Computed values

formula  symmetry  system  theory  remark  result  measured
trigonal Mg(BrO3)2  P-3, #147  -  r²SCAN  -  crystal density 3.64 g/cm³; ΔE vs. competing phases 173 meV/atom; cohesion energy 2.88 eV atom⁻¹  -
Sr2CrO3  Immm  -  r²SCAN+U+rVV10  -  magnetization M 0.00 μB/atom  -
tetragonal Fe2Ni2Pt  P4/m, #83  -  PBE  -  volume 12.4 A^3/atom  -
Ca3Ni4Ga4  I-43m  -  PBE  -  crystal density 5.18 g/cm³; ΔE vs. competing phases -59 meV/atom; cohesion energy 3.69 eV atom⁻¹; total DOS at the Fermi energy 0.42 per eV per atom  -
ZnMn2O4  Imma  -  PBE  -  volume 10.8 A^3/atom  ZnMn2O4 (I41/amd): volume 10.80 Å³/atom (diffraction)
trigonal Bi2Te  P-3m1, #164  -  PBE  -  magnetization M 0.00 μB/atom  -
rhombohedral BaTcI6  R-3m, #166  -  r²SCAN+rVV10  -  crystal density 5.21 g/cm³; ΔE vs. competing phases 81 meV/atom; cohesion energy 3.04 eV atom⁻¹  -
trigonal TaMoC  P3m1, #156  spin polarisation off  r²SCAN  -  K0 274 GPa  -
LaAuGa3  I4mm  -  r²SCAN  -  formation energy -0.73 eV atom⁻¹  -
tetragonal Na2CrMoN4  I-4, #82  -  r²SCAN+rVV10  -  crystal density 3.71 g/cm³; ΔE vs. competing phases 74 meV/atom; cohesion energy 4.45 eV atom⁻¹  -
tetragonal PaNSe  P4/nmm, #129  -  r²SCAN  -  formation energy -2.02 eV atom⁻¹  -
monoclinic Y2CuMnO6  P21/c, #14  -  r²SCAN  -  magnetization M 0.20 μB/atom  -
MgB2O4  C2/c  -  r²SCAN  -  formation energy -2.73 eV atom⁻¹  -
tetragonal Mg2FeO4  I41/amd, #141  -  r²SCAN+U  -  site magnetic moment (max.) 3.52 μB; μ_0M_s 0.64 T; absolute spin polarisation at the Fermi level 100 %; magnetic energy difference ΔE = E_other − EFM (lowest-energy other order) 26 meV per magnetic atom  -
V3Re  Pm-3n  -  PBE  -  shear modulus of elasticity 59.1 GPa; E-modulus 163 GPa  -
hexagonal Sc3Hf3CoGa2  P-62m, #189  -  PBE  -  formation energy -0.39 eV atom⁻¹  -
NiReF6  R-3  -  r²SCAN+U  -  calculated direct band gap 2.87 eV  -
rhombohedral Li4BeAs2  R3m, #160  -  r²SCAN  -  formation energy -0.64 eV atom⁻¹  -
trigonal YMg2Ir3  P-3m1, #164  -  r²SCAN  -  magnetization M 0.00 μB/atom  -
orthorhombic Mg2Pt  Fddd, #70  -  PBE  -  calculated energy band gap 0.00 eV  -
trigonal GdGaWO6  P321, #150  -  r²SCAN+U  the magnetic order is undecided  site magnetic moment (max.) 6.84 μB; μ_0M_s 0.75 T; magnetic energy difference ΔE = E_other − EFM (lowest-energy other order) 0.0 meV per magnetic atom  -
ZnTe  P6422  -  r²SCAN+rVV10  -  calculated direct band gap 1.06 eV  ZnTe (sphalerite, F-43m): band gap 2.25 eV (at Γ)
orthorhombic LiEuGaS3  Cmcm, #63  -  r²SCAN  -  calculated energy band gap 0.00 eV  -
hexagonal GdCuGe  P-6m2, #187  element: H  r²SCAN  -  mean binding energy of hydrogen in the interstices 0.27 eV atom⁻¹; volumetric swelling on hydrogen uptake -1.8 %; energy of the H-filled structure relative to competing phases 51 meV/atom; volume expansion per absorbed hydrogen atom -1.1 Å³; average binding energy per inserted H atom 0.27 eV  -